At the PBEsol+DMFT level, MgVGe (magnesium vanadium germanide) (P4/nmm, no. 129) (under 2 GPa pressure) shows a computed band gap of 0.00 eV. At the r²SCAN+SOC level, Rb2NaGaI4 (rubidium sodium gallium iodide) (P2/m, no. 10) (under 4 GPa pressure) shows a computed band gap of 3.04 eV. According to r2SCAN, Sr3PbSe4 (strontium lead selenide) (P4/mmm, no. 123) (-0.5% (001) biaxial strain) has a computed band gap of 1.59 eV. According to HISS+SOC, ordered Mg0.2Hg0.8S0.2Te0.8 (I-4m2, no. 119) (under 6 GPa pressure) has a computed band gap of 0.87 eV. According to HSE06, hexagonal WC (ε_[0001] = +1.6%, uniaxial) has a computed band gap of 0.00 eV. Experimentally, unstrained WC (P-6m2) has a band gap of 0 eV (a metal, no gap). According to HISS, ordered GaP0.5Sb0.5 (P3m1, no. 156) (ε_[1-100] = -0.5%, uniaxial) (remark: doubtful) has a computed band gap of 0.23 eV. According to B1WC, CsK3Se2 (P-4m2) has a computed band gap of 2.75 eV. According to r2SCAN, TaCuSn (P63/mmc) has a computed band gap of 0.00 eV. According to MS-B86bl, ordered Cu2Al0.5Ga0.5S3 (Cm, no. 8) has a computed band gap of 0.00 eV. At the AM05 level, RbMnSe2 (rubidium manganese selenide) (I-4m2, no. 119) shows a computed band gap of 0.00 eV. At the HSE06 level, HfAuIn (F-43m) shows a computed band gap of 0.61 eV. At the HSE06 level, MgNb2Ni3 (P4/mmm) shows a computed band gap of 0.00 eV. At the r2SCAN level, AgBi3S6 (P-1) (-1.6% uniaxial strain along [010]) shows a computed band gap of 0.00 eV. According to HSE06, beta-PbO (Pbcm) has a computed band gap of 2.95 eV. Experiment gives it a band gap of 2.7 eV (at an unstated temperature). At the optB86b-vdW level, YZrZn2 (P4/mmm) shows a computed band gap of 0.00 eV. According to HISS, CaCu2Zn2B (calcium copper zinc boride) (P4/mmm, no. 123) has a computed band gap of 0.00 eV. According to r²SCANh, YScN2 (yttrium scandium nitride) (Pmmn, no. 59) ((001) in-plane biaxial strain of +1.5%, no out-of-plane cell relaxation) has a computed band gap of 1.03 eV. At the B3LYP level, HfSn3SSe7 (P3m1, no. 156) (-2.4% (0001) biaxial strain) shows a computed band gap of 1.32 eV. At the r2SCAN level, GeSi6C7 (I-4m2, no. 119) (lattice parameters set to SnSi6C7 values) shows a computed band gap of 1.70 eV. According to HSE06, ordered Sr2AsCl0.5Br0.5 (P2/m, no. 10) (+2% (100) biaxial strain) has a computed band gap of 2.07 eV. According to QSGW, SrO (strontium oxide) (P6_3/mmc, no. 194) (starting from the P63/mmc structure) has a computed band gap of 5.60 eV. In experiments on SrO (Fm-3m), the band gap is 6.0 eV. According to HSE06, SnSi4O9 (C2, no. 5) has a computed band gap of 4.54 eV. According to HSE06, intermetallic Y3Au2In (P4/mmm, no. 123) (+1% (100) biaxial strain) has a computed band gap of 0.00 eV. At the HSEsol level, MgGeAs2 (I-42d, no. 122) shows a computed band gap of 1.58 eV.